crystal	space group	system	theory	result	experiment
As1 Ga5 N1 P3	Imm2, no. 44	-	r2SCAN	a-axis lattice constant 3.766 Å; lattice constant b 3.766 Å; c-axis lattice parameter 26.27 Å; ρ 4.728 g/cm^3; mean nearest-neighbour (NN) spacing 2.271 Å; closest atom–atom distance 2.104 Å	-
Na3In2CoO6	C2/m	N substituting for O (6-fold site), 16.7% N	PBEsol	a-axis lattice constant 5.454 Å; lattice constant b 9.463 Å; c-axis lattice parameter 5.709 Å; average distance from the dopant site to its nearest neighbor 1.823 Å; change in average atomic volume 1.413 %	-
ordered In$_{0.5}$Al$_{1.5}$O$_{3}$	R3, no. 146	point defect Pb$_{\mathrm{In}}$, sublattice concentration 1/4	PBEsol	a-axis lattice constant 4.993 Å; c-axis lattice parameter 13.34 Å; average bond length at the dopant site (6 nearest neighbors) 2.312 Å; change in average atomic volume 1.288 %	-
ordered NiGe$_{0.25}$Si$_{0.75}$	Pm, no. 6	point defect Co$_{\mathrm{Ni}}$ (site 3 of 4), sublattice concentration 1/16	PBEsol	a-axis lattice constant 5.172 Å; lattice constant b 3.339 Å; c-axis lattice parameter 5.610 Å; average bond length at the dopant site (10 nearest neighbors) 2.462 Å; change in average atomic volume -0.141 %	-
C1 N2 Nb2 W1	Amm2, no. 38	point defect Sb$_{\mathrm{Nb}}$ (next to 2 C and 4 N), sublattice concentration 1/10	PBEsol	a-axis lattice constant 2.875 Å; lattice constant b 2.942 Å; c-axis lattice parameter 15.28 Å; average bond length at the dopant site (6 nearest neighbors) 2.387 Å; change in average atomic volume 1.595 %	-
Hf1 S1 Se1	P3m1, no. 156	-	PBE+D3(BJ)	a-axis lattice constant 3.660 Å; c-axis lattice parameter 5.913 Å	-
C5 Si4 Ta1	P3m1, no. 156	point defect As$_{\mathrm{C}}$ (site 3 of 5), sublattice concentration 1/20	r2SCAN	a-axis lattice constant 3.154 Å; c-axis lattice parameter 13.32 Å; average bond length at the dopant site (4 nearest neighbors) 2.300 Å; change in average atomic volume 2.937 %	-
BaCu2Ga	R-3m	Ge substituting for Ga, 25% Ge	PBE	a-axis lattice constant 4.325 Å; c-axis lattice parameter 17.02 Å; average bond length at the dopant site (6 nearest neighbors) 2.519 Å; change in average atomic volume -0.659 %	-
Au1 Cu1 In8	C222, no. 21	-	PBE	a-axis lattice constant 6.456 Å; lattice constant b 11.90 Å; c-axis lattice parameter 6.462 Å; ρ 7.886 g/cm^3; mean nearest-neighbour (NN) spacing 2.792 Å; closest atom–atom distance 2.777 Å	-
GeSi2	Cm	Ga substituting for Ge (site 1 of 3), 6.25% Ga	PBEsol	a-axis lattice constant 6.744 Å; lattice constant b 11.67 Å; c-axis lattice parameter 6.740 Å; average bond length at the dopant site (4 nearest neighbors) 2.387 Å; change in average atomic volume -0.010 %	-
Al2 Cu1	Cmcm, no. 63	-	PBEsol	a-axis lattice constant 3.763 Å; lattice constant b 11.66 Å; c-axis lattice parameter 3.896 Å	-
In1 O7 Sc1 Si2	C2, no. 5	point defect N$_{\mathrm{O}}$ (site 3 of 4), N doping level: 14.3%	PBEsol	a-axis lattice constant 6.616 Å; lattice constant b 8.648 Å; c-axis lattice parameter 4.781 Å; average bond length at the dopant site (2 nearest neighbors) 1.680 Å; change in average atomic volume 1.836 %	-
In3 P1 Sb2	P3m1, no. 156	point defect S$_{\mathrm{Sb}}$ (site 1 of 2), sublattice concentration 1/8	r2SCAN	a-axis lattice constant 4.469 Å; c-axis lattice parameter 10.94 Å; average bond length at the dopant site (4 nearest neighbors) 2.689 Å; change in average atomic volume -1.312 %	-
Zr5CuSn3	P63/mcm	-	PBE	a-axis lattice constant 8.672 Å; c-axis lattice parameter 5.889 Å; ρ 7.584 g/cm^3; mean nearest-neighbour (NN) spacing 2.850 Å; Cu–neighbour distance averaged over the 8 closest atoms 2.775 Å	a = 8.6, c = 5.868 Å (X-ray diffraction)
C1 Ge1 Sn2	R3m, no. 160	-	LDA	a-axis lattice constant 3.859 Å; c-axis lattice parameter 19.66 Å; ρ 6.327 g/cm^3; mean nearest-neighbour (NN) spacing 2.294 Å; closest atom–atom distance 2.176 Å	-
rock-salt ScC	Fm-3m	-	PBEsol	a-axis lattice constant 4.638 Å; ρ 3.792 g/cm^3; mean nearest-neighbour (NN) spacing 2.319 Å; C–neighbour distance averaged over the 6 closest atoms 2.319 Å	density 3.59 g/cm³
ordered GaSb$_{0.8}$As$_{0.2}$	Cm, no. 8	-	PBEsol	a-axis lattice constant 7.350 Å; lattice constant b 4.292 Å; c-axis lattice parameter 17.52 Å; ρ 5.524 g/cm^3; mean nearest-neighbour (NN) spacing 2.584 Å; Sb–neighbour distance averaged over the 4 closest atoms 2.631 Å	-
ordered Cd$_{0.5}$Zn$_{0.5}$O	P3m1, no. 156	-	PBE	a-axis lattice constant 3.420 Å; c-axis lattice parameter 17.22 Å	-
Cd1 Li2 P2 Zn1	R3m, no. 160	-	PBE	a-axis lattice constant 4.202 Å; c-axis lattice parameter 20.65 Å	-
Nb1 O4 Ti1	Cmmm, no. 65	-	PBEsol	a-axis lattice constant 6.621 Å; lattice constant b 6.756 Å; c-axis lattice parameter 2.955 Å; ρ 5.144 g/cm^3; mean nearest-neighbour (NN) spacing 1.983 Å; Ti–neighbour distance averaged over the 6 closest atoms 1.976 Å	-
α-CTa2	P-3m1	-	PBEsol	a-axis lattice constant 3.097 Å; c-axis lattice parameter 4.923 Å	a = 3.106, c = 4.946 Å (293 K, diffraction)
1T-stannic selenide	-	-	PBE+D3(BJ)	a-axis lattice constant 3.847 Å; c-axis lattice parameter 5.977 Å	a = 3.811, c = 6.137 Å (powder X-ray diffraction)
Mo1 S4 Zr1	P$\bar{6}$m2, no. 187	-1.6% biaxial strain in the (0001) plane	PBE+D3(BJ)	a-axis lattice constant 3.284 Å; c-axis lattice parameter 12.09 Å	-
Ag1 Al4	C2/m, no. 12	-	PBEsol	a-axis lattice constant 9.405 Å; lattice constant b 2.855 Å; c-axis lattice parameter 6.987 Å; ρ 4.393 g/cm^3; mean nearest-neighbour (NN) spacing 2.806 Å; cell angle beta (conventional cell) 119.6 degrees	-